DFT results

MnBiSbTe4, sheet / WC / calculated E$_{gap}$ 0.37 eV
tetragonal SrLaFe$_{2}$O$_{6}$ (space group P4/mmm), -1% uniaxial deformation along [001] / MACE-MPA-0 (machine-learned potential) / energy difference ΔE with respect to the unstrained lattice 0.725 meV per atom / applied uniaxial stress (σ > 0 for tension) -1.934 GPa
NaCl-type cadmium(II) selenide / LDA / bulk modulus 79 GPa [experiment: bulk modulus 74 GPa (6-coordinate, high-pressure phase)]
trigonal CoNi$_{3}$Cu$_{2}$Sn$_{6}$ (space group P-3m1) / r2SCAN / calculated E$_{gap}$ 0.00 eV
WMn (space group R-3m) / PBE (remark: not the ground state) / magnetization M 0.75 Bohr magnetons per atom
moissanite-6H (carborundum), input structure in space group P63mc / PBE+D3 / V/N 10.4 Å^3/atom [experiment: volume 10.36 Å³/atom (6-layer polytype, diffraction)]
tetragonal thallium tetrafluoroaluminate (space group I4/mcm) / PET-MAD-S 1.6 (machine-learned potential) / V/N 13.7 Å^3/atom [experiment: volume 14.11 Å³/atom (diffraction)]
hexagonal Re$_{3}$V$_{3}$Pt$_{2}$ (space group P-6m2), using the Re$_{3}$Mn$_{3}$Pt$_{2}$ cell parameters / PBE / calculated E$_{gap}$ 0.00 eV
orthorhombic silver fluoborate (space group Cmcm) / PBE / Θ$_{D}$ (elastic) 178.5 K
tetragonal TiNb$_{3}$CN$_{3}$ (space group P4/mmm), +2% equibiaxial strain in (001) / PET-OMat-S (machine-learned potential) / V/N 11.2 Å^3/atom
NaLiClBr (space group R3m), at 0.5 GPa / PBE / ΔV/V -1.924 %
SnWTe4 (space group P-6m2), -3% biaxial strain in the (0001) plane / r2SCAN+rVV10 / density of states N(E) averaged over approximately E$_{F}$ ± 0.2 eV 0.405 states/eV per atom
monoclinic ordered Sn$_{0.5}$Ge$_{0.5}$C (space group Cm), -0.5% equibiaxial strain in (001) / PET-MAD-S 1.6 (machine-learned potential) / energy difference ΔE with respect to the unstrained lattice 0.865 meV per atom / mean biaxial stress (tension positive) -2.035 GPa
tetragonal Sr$_{2}$CaHf$_{2}$O$_{7}$ (space group I4mm) / r2SCAN / m$_{e}$* 0.52 m₀
SnTeO4 (space group Cmmm) / PBE+D3(BJ) / hole effective mass m$_{h}$* harmonically averaged over directions 0.626 m₀
GeSb2S4, sheet / PBEsol (remark: doubtful) / CBM depth below vacuum 6.18 eV